Simulation summary

Q: What does r2SCAN give for L12 Pd3La?
A: The incompressibility is 119 GPa.

Q: What does r2SCAN+rVV10 give for PtGeS in Pca21?
A: The incompressibility is 154 GPa.

Task: estimate the PBE result for Na3YI6 in R-3.
Answer: incompressibility 9 GPa

Q: What does r2SCAN give for SrCaCo4As4 in Cmmm?
A: The incompressibility is 64 GPa.

Q: What does PBE give for TaReB in Pmma?
A: The incompressibility is 313 GPa.

Measurements on KReO4 (I41/a) find a bulk modulus of 18 GPa.
Task: estimate the r2SCAN+rVV10 result for KReO4 in I41/a.
Answer: incompressibility 30 GPa

Q: What does r2SCAN give for Ga2Te5 in I4/m?
A: The incompressibility is 19 GPa.

Task: estimate the PBE result for CrSi2-type TaGe2.
Answer: incompressibility 149 GPa

Q: What does r2SCAN give for C14 Os2Y?
A: The incompressibility is 225 GPa.

Q: What does r2SCAN give for PdCdF4 in P21/c?
A: The incompressibility is 108 GPa.

Task: estimate the r2SCAN result for BeNi4W in C2/m.
Answer: incompressibility 232 GPa

Q: What does r2SCAN+rVV10 give for InBiO3 in Pnma?
A: The incompressibility is 154 GPa.

Task: estimate the r2SCAN result for OsAgO3 in R-3c.
Answer: incompressibility 223 GPa

Task: estimate the r2SCAN result for BeCu4Ti in P63mc.
Answer: incompressibility 158 GPa

Task: estimate the r2SCAN result for TiNbHg8 in Pm-3m.
Answer: incompressibility 39 GPa

Task: estimate the r2SCAN result for BeIrGe in Pnma.
Answer: incompressibility 193 GPa

Q: What does r2SCAN+rVV10 give for NbLiN2 in P63/mmc?
A: The incompressibility is 150 GPa.

Task: estimate the r2SCAN result for MoCrB4 in P6/mmm.
Answer: incompressibility 267 GPa

When MgB2 (P6/mmm) is measured, the bulk modulus is 147.2 GPa.
Task: estimate the r2SCAN result for AlB2-type MgB2 in P6/mmm.
Answer: incompressibility 153 GPa

Task: estimate the r2SCAN+rVV10 result for NbKrIBr4 in P-1.
Answer: incompressibility 10 GPa

Measurements on NiCaSi2O6 (C2/c) find a bulk modulus of 124 GPa (single crystal, single-crystal X-ray P-V data to 7.76 GPa).
Task: estimate the r2SCAN+U result for Ni-diopside (NiCaSi2O6).
Answer: incompressibility 124 GPa

Task: estimate the PBE result for Mg3ScLa4 in Cmmm.
Answer: incompressibility 35 GPa

Task: estimate the r2SCAN+rVV10 result for Mg2Pb6Ge11O30 in R-3.
Answer: incompressibility 54 GPa

Task: estimate the r2SCAN result for Pd2CsAs2 in I4/mmm.
Answer: incompressibility 31 GPa